Q: What does DFT (PBE) give for cubic GaSi3 [Fm-3m] (remark: doubtful)?
A: The DOS within ~0.2 eV of EF is 0.483 states/eV per atom and the average Fermi velocity is 12.26 10⁵ m/s.

Q: What does DFT (PBEsol) give for δ-molybdenum mononitride [P6_3mc] (-3% biaxial strain in the (0001) plane)?
A: The V/N is 9.4 Å^3/atom.
In the lab, unstrained MoN (P63mc) shows a volume of 10.01 Å³/atom (diffraction).

Task: estimate the SCAN result for rhombohedral calcium carbodiimide [R-3m] (-2.4% uniaxial strain along [11-20]).
Answer: calculated energy gap 3.93 eV

Task: estimate the PET-OMat-S (machine-learned potential) result for cubic Laves phase yttrium dialuminide.
Answer: K0 75 GPa
Experimentally, it has a bulk modulus of 80 GPa.

Q: What does DFT (PBE) give for trigonal Sc2YN3 [P-3m1] (remark: doubtful: the k-mesh, or the interpolation on it, may be too coarse; without LO-TO splitting)?
A: The ω_max(Γ) is 600 cm⁻¹.

Task: estimate the DFT (PBE) result for monoclinic TiZrHf2S8 [P2/m] (remark: doubtful).
Answer: effective mass of electrons 0.62 m0

Task: estimate the hybrid DFT (HSE06) result for orthorhombic Hf2PbBaO6 [Amm2].
Answer: calculated min. direct gap 5.164 eV

Q: What does DFT (PBE) give for Heusler Co2MnSb [Fm-3m]?
A: The net magnetic moment μ is 1.49 μB per atom.

Task: estimate the DFT (PBE) result for hexagonal diruthenium phosphide [P-62m] (remark: doubtful: it includes the strain energy of another functional's geometry).
Answer: formation enthalpy -0.33 eV atom⁻¹

Q: What does DFT (PBEsol) give for rhombohedral Al5SbAs4 [R3m]?
A: The lowest Γ-point phonon frequency excluding acoustic modes (imaginary reported as negative) is 42.31 cm⁻¹.

Q: What does SevenNet-0 (machine-learned potential) give for rhombohedral lithium scandium tetrafluoride [R-3m] (on the lattice of LiGaF4) (remark: without LO-TO splitting)?
A: The ω_max(Γ) is 535 cm⁻¹.

Task: estimate the rVV10 result for orthorhombic Zr2PbBaO6 [Pmm2] (+3% uniaxial strain along [001], other dimensions held).
Answer: effective mass of electrons 1.24 m0

Task: estimate the DFT (PBEsol) result for hexagonal silicon(IV) oxide [P6_222].
Answer: calculated energy gap 5.61 eV
Experiment gives SiO2 (amorphous, fused silica) a band gap of 9.0 eV (298 K).

Task: estimate the SevenNet-0 (machine-learned potential) result for rhombohedral Ga2InScS6 [R3].
Answer: C44 19.41 GPa, νH 0.371, isotropic aggregate VP 5.055 km/s, aggregate shear-wave velocity VS 2.290 km/s and Debye temperature ΘD from the average sound velocity 281.6 K

Q: What does DFT (PBEsol) give for trigonal Sn2CuNi [P-3m1]?
A: The calculated density is 8.559 g/cm^3, the mean nearest-neighbour distance is 2.556 Å, the unit-cell parameter a is 3.999 Å, the c-axis length is 5.038 Å and the mean distance between the nickel site and the 8 closest atoms is 2.575 Å.

Q: What does DFT (r2SCAN) give for monoclinic PbHgBa [C2/m] (+4.5% biaxial strain in the (001) plane, other dimensions held)?
A: The calculated energy gap is 0.00 eV.

Q: What does DFT (PBEsol) give for hexagonal Li2La [P6/mmm]?
A: The DOS within ~0.2 eV of EF is 0.986 states/eV per atom and the average Fermi velocity is 3.688 10⁵ m/s.

Task: estimate the DFT (LDA) result for tetragonal HfTiPb2O6 [P4/mmm].
Answer: calculated energy gap 1.61 eV

Task: estimate the PET-OMAD-S (machine-learned potential) result for Pb5S2Se2Te [Amm2].
Answer: V/N 28.5 Å^3/atom

Task: estimate the r²SCAN+rVV10 result for PbTe [Fm-3m].
Answer: G_VRH 27.48 GPa, E_Hill 68.44 GPa, νH 0.245, isotropic aggregate VP 3.163 km/s and aggregate shear-wave velocity VS 1.838 km/s
Experiment gives PbTe (Fm-3m) a shear modulus of 22 GPa (cubic, polycrystal, 293 K), a Young's modulus of 58 GPa, a Poisson's ratio of 0.28 (300 K, ultrasonic pulse-echo), a longitudinal speed of sound of 2910 m/s (300 K, ultrasonic pulse-echo) and a transverse speed of sound of 1600 m/s, or 1.6 km/s (NaCl type).

Q: What does PET-OMat-S (machine-learned potential) give for SnGe5N8 [R-3m] (-1% uniaxial strain along [1-100])?
A: The V/N is 10.7 Å^3/atom.

Task: estimate the DFT (PBE) result for tetragonal zirconium trialuminide (at 2 GPa).
Answer: DOS within ~0.2 eV of EF 0.264 states/eV per atom

Q: What does GFN1-xTB (tight binding) give for 2H-tungsten(IV) selenide [P6_3/mmc] (at 3 GPa)?
A: The V/N is 17.9 Å^3/atom.
Measurements on WSe2 (P63/mmc) at ambient pressure find a volume of 20.15 Å³/atom (diffraction).

Task: estimate the EAM (force field) result for FePt3Ni2 [Pmmm].
Answer: K0 213 GPa

Q: What does optB88-vdW give for SrCuMnAs2 [I-4m2]?
A: The DOS within ~0.2 eV of EF is 0.377 states/eV per atom, the spin polarisation near the Fermi level is 28.10 % and the largest atomic spin magnetic moment is 3.462 μB.

Task: estimate the rSCAN result for CsCl-type cobalt monosilicide [Pm-3m] (remark: doubtful: it includes the strain energy of another functional's geometry).
Answer: total-energy difference E − E_P213 167.8 meV atom⁻¹

Task: estimate the DFT (PBEsol) result for trigonal Bi2Mg2Ca [P-3m1] (-4.5% uniaxial strain along [11-20], other dimensions held) (remark: without LO-TO splitting).
Answer: ω_max(Γ) 241 cm⁻¹

Q: What does DFT (PBEsol) give for trigonal Al3GaN4 [P3m1] (-0.8% uniaxial strain along [0001])?
A: The elastic strain energy is 0.831 meV atom⁻¹ and the uniaxial stress (+ tensile, − compressive) is -2.585 GPa.

Q: What does MACE-MPA-0 (machine-learned potential) give for LaScO3 [C2/m] (-1.5% biaxial strain in the (100) plane)?
A: The elastic strain energy is 4.593 meV atom⁻¹ and the average of the two in-plane principal stresses (tension taken as positive) is -3.014 GPa.

Q: What does PET-OMAD-S (machine-learned potential) give for monoclinic In4ScYN6 [Cm] (remark: without LO-TO splitting)?
A: The ω_max(Γ) is 570 cm⁻¹.

Task: estimate the DFT (PBE) result for hexagonal TiCa3CAs2 [P-6m2].
Answer: formation enthalpy -0.41 eV atom⁻¹

Q: What does Stillinger-Weber (force field) give for monoclinic ZnCd2SSe2 [Cm]?
A: The V/N is 25.0 Å^3/atom.